How well do first-principles methods describe K3NaTh2O6 (C2/c)?

Volume: calculated: DFT-r2SCAN 17.78 Å³/atom | experiment: 17.76 Å³/atom (diffraction)